Computed values

compound, space group, case, method, remark, result, measured
SiO2, "Pna2_1, orthorhombic", "ε_[001] = +3%, uniaxial", GLLB-SC, -, theoretical smallest direct gap 9.826 eV, "unstrained SiO2 (P42/mnm): optical gap = 8.75 eV (single crystal, 290 K, optical absorption threshold)"
Be2SnSiN4, Ama2, -, HSE06@PBE, -, theoretical band gap 3.7 eV, -
Ta4CN, "P312, trigonal", -, PET-MAD-S 1.6 (machine-learned potential), -, volume 14 Å³ per atom, -
Al2NP, R3m, +1.6% uniaxial strain along [1-100], PET-OMat-S (machine-learned potential), -, "energy relative to the unstrained cell 1.812 meV/atom; uniaxial stress, positive in tension 2.316 GPa", -
SiSb, Fm-3m, -, PET-OMat-S (machine-learned potential), -, shear modulus (Hill average) 26.02 GPa; Young's modulus (Hill average) 69.33 GPa; Poisson's ratio (Hill average) 0.332; longitudinal speed of sound in a polycrystal 4.317 km/s; transverse speed of sound in a polycrystal 2.164 km/s; elastic Debye temperature 256.4 K, -
pyrite-type HAlO2, -, -, PET-OMat-S+D3(BJ) (machine-learned potential), -, bulk modulus 215 GPa, HAlO2 (phase not stated): bulk modulus = 134 GPa
4H-Ge, -, (0001)-plane biaxial strain: +0.75%, PBE0, "doubtful: the step to a band edge, which was taken from another method's bands, may not hold here", theoretical smallest direct gap 0.460 eV, -
GaAl2PAs2, "P3m1, trigonal", (0001)-plane biaxial strain: +1.5%, DFT (PBE), -, "energy relative to the unstrained cell 4.820 meV/atom; mean in-plane stress, positive in tension 2.265 GPa", -
natrite (Na2CO3), -, -, revPBE+D3(BJ), -, volume 11 Å³ per atom, volume = 11.52 Å³/atom (diffraction)
SnGe3, "P6_3mc, hexagonal", -, LAK, doubtful, density of states within about 0.2 eV of the Fermi level 0.028 states/eV per atom, -
GaAl2, "I4/mmm, tetragonal", -, DFT (PBE), -, volume 17 Å³ per atom, -
Pb4SSe3, "P4/mmm, tetragonal", "-4.5% strain along [001], no Poisson relaxation", r2SCAN meta-GGA, -, lowest optical phonon at the zone centre (negative if imaginary) -34.76 cm⁻¹, -
TaNbAsP, Imm2, -2.4% biaxial strain in the (010) plane, optB86b-vdW, -, "density of states within about 0.2 eV of the Fermi level 0.165 states/eV per atom; mean Fermi velocity 3.692 10⁵ m/s; energy relative to the unstrained cell 16.71 meV/atom; mean in-plane stress, positive in tension -6.845 GPa", -
SnPbZrNbO6, "Imm2, orthorhombic", "+3% strain along [100], no Poisson relaxation", optB88-vdW, -, density of states within about 0.2 eV of the Fermi level 0.263 states/eV per atom, -
Ba2Fe2OS2F2, I4/mmm, -, DFT (PBEsol), -, net moment 0.8 μB per atom, -
FeAlF5, "Immm, orthorhombic", "ε_[010] = +1.5%, uniaxial", PET-OMat-S (machine-learned potential), -, volume 12 Å³ per atom, unstrained FeAlF5 (Immm): volume = 11.71 Å³/atom (diffraction)
HfZrNb3CN4, "Imm2, orthorhombic", -3% biaxial (001) strain at constant perpendicular cell length, DFT (PBE), -, theoretical band gap 0.0 eV, -
WMo3O8, "P-6m2, hexagonal", -, r²SCAN+rVV10, -, hole mass (harmonic mean over directions) 0.581 m_e, -
Ti2GeSi, P4/mmm, -, DFT-LDA, -, energy of formation -0.6 eV per atom, -
TiSnS4, C2/m, -, SCAN, doubtful: it includes the strain energy of another functional's geometry, energy of formation -0.9 eV per atom, -
MgZnO2, "P4/mmm, tetragonal", (001)-plane biaxial strain: -0.75%, rigid-ion Morse (force field), -, "energy relative to the unstrained cell 1.106 meV/atom; mean in-plane stress, positive in tension -2.626 GPa", -
TiC, "Fm-3m, cubic", using the ZrC cell parameters, DFT (PBE), -, theoretical band gap 0.0 eV, -
YAlO3, "R-3c, rhombohedral", -, GW (G0W0@PBE), -, theoretical band gap 7.2 eV, -
GeBi2Sb2I2, R-3m, -2.4% biaxial strain in the (0001) plane, rev-vdW-DF2, -, "energy relative to the unstrained cell 8.773 meV/atom; mean in-plane stress, positive in tension -1.765 GPa", -